Simulation summary

[CHGNet 0.3.0 (machine-learned potential)] Ba2LaIrO6 [C2/m], -0.5% biaxial strain in the (001) plane: cell volume per atom = 16.1 Å³/atom
[WC] Zn2GaBiO6 [R3]: cell volume per atom = 11.1 Å³/atom
[r²SCAN] Ge₄Nb₄TaTi [P4/m], +1.5% biaxial strain in the (110) plane: cell volume per atom = 16.8 Å³/atom
[HSE] Ba4YSbO8 [Cmmm]: cell volume per atom = 17.0 Å³/atom
[OFR2] scandium antimonide (ScSb) [P4/mmm]: cell volume per atom = 23.1 Å³/atom; vs lab value: ScSb (Fm-3m): volume = 25.05 Å³/atom (diffraction)
[EAM (force field)] FeNi₃ [Pmmn]: cell volume per atom = 11.2 Å³/atom; vs lab value: FeNi3 (Pm-3m): volume = 11.14 Å³/atom (diffraction)
[rev-vdW-DF2] CrO2Cl2 [P21]: cell volume per atom = 21.0 Å³/atom
[PET-OMat-S (machine-learned potential)] Au3TaSe4 [Ima2]: cell volume per atom = 25.5 Å³/atom
[GGA-PBEsol] CdGa₂Ir₂ [P4/mbm]: cell volume per atom = 15.3 Å³/atom
[GGA-PBEsol] Ga₂MgTe₄ [Ama2]: cell volume per atom = 31.6 Å³/atom
[r²SCAN] Co₂CuW [I4/mmm]: cell volume per atom = 11.7 Å³/atom
[HSE] AuLuO₂ [R3̄m]: cell volume per atom = 15.9 Å³/atom
[mBEEF] VSe [Cmcm]: cell volume per atom = 18.4 Å³/atom; vs lab value: VSe (P63/mmc): volume = 16.59 Å³/atom (diffraction)
[GGA-PBEsol] AsC₂Hf₄Mg [P6̄m2], +0.8% uniaxial strain along [0001]: cell volume per atom = 16.9 Å³/atom
[r²SCAN] AgBi₂HgSr₂ [P3m1], -0.75% biaxial strain in the (0001) plane: cell volume per atom = 31.5 Å³/atom
[MACE-MPA-0 (machine-learned potential)] Ag₈SbSn₂ [C2/m]: cell volume per atom = 21.1 Å³/atom
[DFT-LDA] C₄H₃Cl₂NS [P2₁/c], at 6 GPa: cell volume per atom = 10.7 Å³/atom; vs lab value: C4H3Cl2NS (P21/c) at ambient pressure: volume = 15.05 Å³/atom (293 K, diffraction)
[r²SCAN] Mg₆O₈Ti [Fm3̄m]: cell volume per atom = 10.0 Å³/atom
[GGA-PBEsol] Al₂Co₃PtRh₂ [Pmmm]: cell volume per atom = 12.6 Å³/atom
[r2SCAN+D3(BJ)] GaHS [P1]: cell volume per atom = 18.7 Å³/atom
[MACE-MPA-0 (machine-learned potential)] InAl3SbAs3 [Pmm2]: cell volume per atom = 26.3 Å³/atom
[GGA-PBEsol] Au₇Cu₂In₂ [Immm], +1.5% biaxial strain in the (001) plane: cell volume per atom = 17.6 Å³/atom
[PET-OMat-S (machine-learned potential)] RbBaCl3 [R-3]: cell volume per atom = 41.1 Å³/atom
[PET-OMat-S (machine-learned potential)] Ag₂CuFeO₄ [P2/m] (remark: doubtful: it relaxed to a cell whose proportions differ from the given one's by over 8%): cell volume per atom = 12.5 Å³/atom
[GGA-PBEsol] GeIn₂S₄ [I4̄m2]: cell volume per atom = 21.0 Å³/atom
[PBEsol+D3] AgF₂K [Pmma]: cell volume per atom = 15.7 Å³/atom
[HSE] Cu₄PdSn [C2]: cell volume per atom = 14.1 Å³/atom
[GGA-PBEsol] bcc sodium: cell volume per atom = 36.3 Å³/atom; vs lab value: volume = 39.49 Å³/atom (293 K, diffraction)
[GGA-PBEsol] Pd2Ge [P4/nmm], +1.2% biaxial strain in the (001) plane: cell volume per atom = 15.4 Å³/atom
[MACE-MPA-0 (machine-learned potential)] chalcopyrite CuTe₂Tl: cell volume per atom = 32.3 Å³/atom
[GGA-PBEsol] Ni12AlP3 [P4/mmm]: cell volume per atom = 10.4 Å³/atom
[GGA-PBEsol] HfPdAgAl [F-43m]: cell volume per atom = 16.6 Å³/atom